DFT results

Zr4Ti2NbN7 in R-3m, no. 166, (0001) biaxial strain, ε = -1% by GGA-PBE -> volume per atom 11.1 Å³ per atom
inverse perovskite Sc3InN, (001) biaxial strain, ε = -3% by r2SCAN+SOC -> DOS within ~0.2 eV of E_F 0.436 states/eV per atom
Sn2Ge5C in P3m1, no. 156 by MACE-MPA-0 (machine-learned potential) (remark: without LO-TO splitting) -> ω_max(Γ) 386 cm-1
ordered AlP0.5As0.5 in R3m, no. 160, +1.5% [0001] uniaxial strain by GFN1-xTB (tight binding) -> strain energy per atom 1.655 meV per atom, σ (uniaxial, tension positive) 1.644 GPa
NdOCl in P4/nmm, +1.5% uniaxial strain along [100], other dimensions held by GGA-PBEsol -> average nearest-neighbor distance 2.555 Å, min. Cl–1NN distance 3.075 Å, maximum distance from Cl to its first-shell neighbors 4.016 Å
ordered ZnSe0.2Te0.8 in R3m, no. 160 by revTPSS -> electron band mass 0.12 m_0
ordered PbZr0.5Ti0.5O3 in I4/m, no. 87, (110) biaxial strain, ε = +1% by GGA-PBEsol -> length of lattice vector c 8.200 Å, ρ 8.205 g/cm3, average nearest-neighbor distance 2.113 Å, min. O–1NN distance 1.947 Å, maximum distance from O to its first-shell neighbors 2.108 Å, strain along the (110) plane normal -0.728 %
B7N4P3 in R3m, no. 160, (0001) biaxial strain, ε = +1.5% by GGA-PBEsol -> strain along the (0001) plane normal -0.460 %
ordered AlP0.5Sb0.5 in P-4m2, no. 115, applied [110]–[001] shear of +2.4% by GGA-PBEsol -> frequency of the lowest Γ-point optical mode (negative values denote imaginary frequencies) 90.40 cm-1
PbSb4Te7 in P-3m1, no. 164 by PBE+rVV10L (remark: doubtful: the gap is so narrow that the bands may be crossed or inverted) -> theoretical lowest direct bandgap 0.078 eV
ordered Cd0.5Hg0.5S0.5Te0.5 in P3m1, no. 156, (0001) biaxial strain, ε = -0.5% by GGA-PBEsol -> strain energy per atom 0.410 meV per atom, mean in-plane normal stress in the tension-positive convention -0.378 GPa
LiCaHGeO4 in P2_1, no. 4 by PBE+D3(BJ) -> theoretical lowest direct bandgap 4.260 eV
TiNb3CN3 in P4/mmm, no. 123, (001) biaxial strain, ε = +2% by LAK (remark: doubtful: the k-mesh, or the interpolation on it, may be too coarse) -> DOS within ~0.2 eV of E_F 0.483 states/eV per atom
PbSnSTe in R3m, no. 160 by MACE-MPA-0 (machine-learned potential) -> formation energy per atom -0.41 eV/atom
beta-Si3N4 in P6_3/m, no. 176, (0001) biaxial strain, ε = +0.75% by GFN1-xTB (tight binding) -> m_h* (harmonic average over directions) 1.743 m_0, strain energy per atom 1.610 meV per atom, mean in-plane normal stress in the tension-positive convention 3.023 GPa
fluorite-type MgF2 by GGA-PBEsol (remark: without LO-TO splitting) -> ω_max(Γ) 392 cm-1 [measured: MgF2 (P42/mnm): highest zone-centre phonon 515 cm⁻¹ (polarized Raman scattering at room temperature)]
L12 LaPb3 in Pm-3m by AM05 (remark: doubtful) -> Fermi velocity averaged over the Fermi surface 5.417 10⁵ m/s
zincblende NbN in F-43m, no. 216 by r²SCAN (remark: doubtful: it includes the strain energy of another functional's geometry) -> formation energy per atom -0.89 eV/atom [measured: NbN (phase not stated): formation enthalpy -59 kcal/mol (298 K)]
Sc2Te2Se in I-4m2, no. 119 by SevenNet-0 (machine-learned potential) -> formation energy per atom -1.16 eV/atom
TiN by PW91 (remark: without LO-TO splitting) -> ω_max(Γ) 511 cm-1
PtNi3 in Cmmm, +4.5% shear strain between [010] and [100] by MEAM (force field) -> strain energy per atom 7.429 meV per atom, shear stress 4.361 GPa
Al3P2As in P3m1 by GW (G₀W₀@PBE) -> theoretical energy band gap 1.95 eV
antifluorite Rb2S by GW (G₀W₀@PBE) -> theoretical energy band gap 3.49 eV
NbRu2Al in Fm-3m by PET-MAD-S 1.6 (machine-learned potential) -> volume per atom 14.6 Å³ per atom [measured: volume 14.43 Å³/atom (diffraction)]